Simulation summary

crystal  symmetry  theory  result  measured
YScS3  Pnma  HSE06  calculated lowest direct bandgap 2.95 eV; density ρ 3.60 g/cm³; energy above the convex hull of competing phases 22 meV per atom  YScS3 (orthorhombic, Pna21): density 3.63 g/cm³ (single crystal, X-ray density)
Sr2Sb2O2Se3  C2/m  HSE06  calculated lowest direct bandgap 1.21 eV  Sr2Sb2O2Se3 (P21/c): optical gap 1.72 eV (at an unstated temperature, by diffuse reflectance, on a powder)
Tl2NiMnO6  P21/c  r2SCAN+U  calculated lowest direct bandgap 0.97 eV; calculated Eg^SOC 0.82 eV  -
Li2HgSCl2  Cmc2_1  r2SCAN+rVV10  calculated lowest direct bandgap 3.94 eV  -
CsPb2S2F  Cm  HSE06  calculated lowest direct bandgap 1.93 eV  -
Cs3AlCl6  Fm-3m  HSE06  calculated lowest direct bandgap 5.94 eV; density ρ 3.04 g/cm³  -
SnSbSe2Cl  R3m  HSE06  calculated lowest direct bandgap 1.21 eV  -
BaCa2Bi2  P-3m1  HSE06  calculated lowest direct bandgap 1.73 eV  -
GdFe2H6  F-43m  r2SCAN  calculated lowest direct bandgap 0.08 eV  -
ScICl4  C2/c  HSE06  calculated lowest direct bandgap 2.88 eV; calculated Eg^SOC 2.70 eV  -
NaAgCl2  P4/mmm  HSE06  calculated lowest direct bandgap 4.90 eV  -
ScTa3O6  P6_322  r2SCAN  calculated lowest direct bandgap 1.46 eV  -